DFT results

| Crystal | Symmetry | Theory | Result | measured |
|---|---|---|---|---|
| Ca4OF6 | P42/nmc | r2SCAN | calculated least direct gap 5.39 eV | - |
| Ca3GeO5 | P4/nmm | HSE06 | calculated least direct gap 4.77 eV | - |
| BeAl2S4 | I-4 | r2SCAN | calculated least direct gap 3.42 eV | - |
| TlSbO3 | P-31m | HSE06 | calculated least direct gap 3.72 eV | - |
| Ca3SnSe4 | I4132 | r2SCAN | calculated least direct gap 2.48 eV | - |
| CdInIO6 | P42nm | HSE06+D3 | calculated least direct gap 2.33 eV; density 6.69 g/cm³; energy above competing phases 64 meV/atom | - |
| Ca2MgSb2 | Pnma | HSE06 | calculated least direct gap 0.83 eV | - |
| GaAlPSe | P-3m1 | HSE06 | calculated least direct gap 1.98 eV | - |
| ZnSb2F12 | R-3 | HSE06 | calculated least direct gap 6.59 eV; calculated band gap with spin-orbit coupling 6.56 eV | - |
| half-Heusler LiInGe | - | HSE06 | calculated least direct gap 0.21 eV | - |
| Ac3SbSe3 | C2 | r²SCAN+rVV10 | calculated least direct gap 0.97 eV | - |
| Ba2ZnAsN | P21/m | HSE06 | calculated least direct gap 1.38 eV | - |
| LuSeF | Cmcm | HSE06 | calculated least direct gap 4.10 eV | - |
| YBi2O4Cl | P4/mmm | HSE06 | calculated least direct gap 2.74 eV | - |
| LaBe3N3 | Pm-3n | HSE06 | calculated least direct gap 3.03 eV | - |
| Ba2BiScO6 | Fm-3m | HSE06 | calculated least direct gap 3.59 eV | - |
| Pb2SnClF5 | P4mm | HSE06+D3 | calculated least direct gap 4.26 eV; density 7.14 g/cm³; energy above competing phases 18 meV/atom | - |
| KCuZrSe3 | Cmcm | HSE06 | calculated least direct gap 1.00 eV | band gap = 0.9 eV (powder, diffuse reflectance) |
| HgSb2O6 | P-31m | HSE06 | calculated least direct gap 2.91 eV | - |
| Tl3OBr | P63/mmc | HSE06 | calculated least direct gap 1.85 eV | - |
| NaScO2 | P63/mmc | r2SCAN | calculated least direct gap 5.02 eV | - |
| Hg5P2Cl4 | P21 | r²SCAN+rVV10 | calculated least direct gap 2.43 eV | - |
| InTiSBr5 | P-1 | HSE06 | calculated least direct gap 2.68 eV | - |
| NaAgH2 | I-42d | HSE06 | calculated least direct gap 3.94 eV | - |